First-principles data

CsCaAt3 (P63/mmc), Ba substituting for Cs, 1 in 6; PBEsol (remark: doubtful: a reported test of magnetic order or of stability may not show what is said of it); substitutional energy 1.3 eV
CrNb2TaW4 (C2/m); r2SCAN; calculated band-gap energy 0.0 eV
Br4Cl2PdRb2 (I4/mmm), (101) surface plane, thickness t = 5.9 Å; r2SCAN; calculated lowest direct band-gap energy E_dir 1.228 eV
As2Si2TaV (P4mm); LDA; N(E) within ~0.4 eV of EF 0.305 states/eV per atom
MgRhZn (I4mm), Ga substituting for Zn, 1 in 9; HSE06; N(E) within ~0.4 eV of EF 0.221 states/eV per atom
CoPt (P4/nmm), (001) surface plane, thickness t = 7.2 Å; HSE06 (remark: doubtful: the cells may be in different spin or electronic states, so their differences needn't come from the stated change); N(E) within ~0.2 eV of EF 0.334 states/eV per atom; spin polarization near the Fermi level -24.07 %; highest spin moment of any atom 2.259 Bohr magnetons
BiIn5 (R32), (10-10) surface plane, thickness t = 9.9 Å; r2SCAN+SOC (remark: doubtful: the cells may differ in a second way, such as a distortion that only some of them made, so their differences needn't come from the stated change); N(E) within ~0.2 eV of EF 0.357 states/eV per atom
AgF8GaNi2 (Cmmm); r2SCAN; net magnetization 0.3 Bohr magnetons per atom
IrIn2BiO8 (Cmmm); mBEEF (remark: not the ground state); net magnetization 0.2 Bohr magnetons per atom
yttrium fluoroselenide (Pnma), phosphorus at the selenium position (P_Se), on 1 of 8 sublattice sites; PBEsol; unit-cell edge length a 11.32 Å; b 4.044 Å; lattice parameter c 5.555 Å; mean distance between the dopant and its 5 nearest neighbours 2.857 Å; relative change in volume per atom -0.436 %
AsCsNa2 (Pmmn), neutral arsenic monovacancy (V_As), simulation box of 32 atoms; LDA (remark: doubtful); net spin magnetisation per cell 0.000 Bohr magnetons; highest spin moment of any atom 0.000 Bohr magnetons
CoFe5Pt4 (Pmmm); PBEsol; polycrystalline P-wave velocity 4.907 km/s; transverse elastic wave velocity in the polycrystal 2.493 km/s; Debye temperature (elastic) 354.4 K
Al4As4InSb (R3m), (11-20) surface plane, thickness t = 6.2 Å; HISS; calculated lowest direct band-gap energy E_dir 1.008 eV
Br6ReTl2 (C2/m), tellurium at the bromine position (Te_Br) (site 1 of 2), on 1 of 24 sublattice sites; r2SCAN+rVV10 (remark: not the ground state); unit-cell edge length a 12.49 Å; b 7.210 Å; lattice parameter c 6.079 Å; average distance from the dopant site to its nearest neighbor 2.540 Å; relative change in volume per atom 0.108 %
Hf6Pt3Re2W (Cmmm); PBEsol; polycrystalline P-wave velocity 4.234 km/s; transverse elastic wave velocity in the polycrystal 2.151 km/s; Debye temperature (elastic) 276.7 K
HfMo2Nb6, (001)-oriented slab, film thickness ~9 Å, plane indexed on the ordered lattice, Ti replacing the outermost Nb atoms; PBEsol; calculated band-gap energy 0.0 eV
HfN7TiZr5 (Cm), phosphorus at the nitrogen position (P_N) (site 2 of 7), on 1 of 21 sublattice sites; r2SCAN+SOC; N(E) within ~0.4 eV of EF 0.343 states/eV per atom
AlIn3P4 (I-42m), neutral indium monovacancy (V_In) (site 2 of 2), simulation box of 32 atoms; DD-r2SCANH; calculated maximum gap around the Fermi energy 1.408 eV; calculated ε(lowest unoccupied) − ε(highest occupied) 0.000 eV [experiment: AlIn3P4 (alloy, P63mc): band gap = 2.05 eV (nanostructure, 300 K, cathodoluminescence)]
BiCuO3 (P21/c), (001) surface plane, thickness t = 12.6 Å; r2SCAN; IP 5.6 eV
Al6Se5Te, 2D slab; r2SCAN; mean nearest-neighbour distance 2.468 Å; thickness t measured between outermost atomic centres 5.383 Å; unit-cell edge length a 3.829 Å; b 22.47 Å; average nearest-neighbor distance around Te (CN = 3) 2.665 Å; average nearest-neighbor distance around Se (CN = 3) 2.462 Å
Co3Cu4Ni (Fmm2); PET-OMat-S (machine-learned potential); V/N 11 Å³/atom
Cs2H6IrK (Fm-3m), (110) surface plane, thickness t = 9.3 Å; PBEsol; CBM depth below vacuum 1.7 eV
diamond cubic tin, substitutional nickel (Ni_Sn), on 1 of 32 sublattice sites; r2SCAN+rVV10 (remark: doubtful); substitutional energy 1.5 eV
Br2Cl4K2Mn (I4/mmm), (101) surface plane, thickness t = 5.7 Å; r2SCAN+rVV10; net magnetization 0.3 Bohr magnetons per atom